compound; symmetry; theory; V(300 K) from r2SCAN with phonon contributions [Å^3/atom]; measured
Si₃PON₅; P1; r2SCAN, at 300 K with vibrations; 11.61; -
MnCu; P4/nmm; r2SCAN, at 300 K with vibrations; 13.12; -
Sc₂Fe₃Co; P4₃32; r2SCAN, at 300 K with vibrations; 14.61; -
MgPt3O6; Cmmm; r2SCAN, at 300 K with vibrations; 11.32; -
PaMnC₂; P4/nmm; r2SCAN, at 300 K with vibrations; 11.95; -
YTh₃In₂; Fmm2; r2SCAN, at 300 K with vibrations; 30.77; -
Ti₆PdAs; Pm3̄; r2SCAN, at 300 K with vibrations; 16.05; -
Cu₃In; P6₃/mmc; r2SCAN, at 300 K with vibrations; 14.08; -
CaThNb₂O₈; C2; r2SCAN, at 300 K with vibrations; 13.23; -
copper metaborate CuB₂O₄; -; r2SCAN, at 300 K with vibrations; 8.94; volume 8.90 Å³/atom (diffraction)
Y2B5; P21/c; r2SCAN, at 300 K with vibrations; 12.63; -
Hf₂B₂N; R3̄m; r2SCAN, at 300 K with vibrations; 10.72; -